[PBE] InAl₂P₃ (P3m1, no. 156), at a pressure of 8 GPa (remark: without LO-TO splitting): top optical phonon = 476 cm⁻¹
[LAK] BFN (P4/mmm, no. 123), (110)-plane biaxial strain: +1.6%, cell clamped out of plane: calculated band gap = 0.00 eV
[RPBE] Hg2SeTe (P3m1): calculated band gap = 0.00 eV
[B3LYP] RbKNb₂O₆ (P4/mmm, no. 123), [001] axis strained uniaxially by -0.8%: calculated band gap = 3.15 eV
[LDA] MoReS4 (P-6m2), on the lattice of MoReSe4: density of states within about 0.2 eV of the Fermi level = 0.474 states/eV per atom, largest spin moment on one atom = 0.000 μB
[LDA] AgPtAu₂ (P6̄m2, no. 187): volume = 16.0 Å³ per atom
[r2SCAN] GeBrI, 2D form, +0.5% in-plane biaxial strain (remark: doubtful): electron affinity = 4.12 eV
[PET-OMat-S (machine-learned potential)] Zr2Si (I4/mcm): volume = 19.5 Å³ per atom [experiment: volume = 19.29 Å³/atom (diffraction)]
[PBEsol] SnCdSe₂ (P4/mmm, no. 123), +2.4% [001] uniaxial strain, lateral dimensions fixed (remark: doubtful: the differences between the cells may be largely numerical noise or rounding): density of states within about 0.2 eV of the Fermi level = 0.212 states/eV per atom
[HSE06@PBE] Al₈AsP₃Sb₄ (R3m, no. 160), [112̄0] axis strained uniaxially by +3%: calculated smallest direct gap = 0.811 eV
[PBEsol] β-quartz silicon dioxide, +1.5% [11̄00] uniaxial strain, lateral dimensions fixed: energy relative to the unstrained cell = 1.695 meV/atom, uniaxial stress, positive in tension = 2.962 GPa
[RPBE] CdHgBr₄ (C2/m, no. 12), in the CdHgCl₄ lattice: calculated smallest direct gap = 2.187 eV
[PBE] rutile vanadium(IV) oxide: density = 4.619 g/cm³, mean distance to the nearest neighbour = 1.923 Å, lattice constant a = 4.583 Å, lattice constant c = 2.839 Å, mean distance from the V site to its 6 nearest neighbours = 1.930 Å [experiment: density = 4.67 g/cm³ (rutile), a = 4.53, c = 2.869 Å (VO2 (R), rutile, polycrystal)]
[LAK] VCuBr₂F (P2/m, no. 10), at a pressure of 10 GPa: largest spin moment on one atom = 2.619 μB
[PBE] B20 NiSi (P213): volume = 11.5 Å³ per atom [experiment: NiSi (Pnma): volume = 12.15 Å³/atom (diffraction)]
[r2SCAN] TiSSe, 2D form, uniaxially strained in-plane by +3%, normal to a shortest lattice vector: density of states within about 0.2 eV of the Fermi level = 0.090 states/eV per atom, energy relative to the unstrained cell = 5.806 meV/atom, uniaxial stress, positive in tension = 2.054 N/m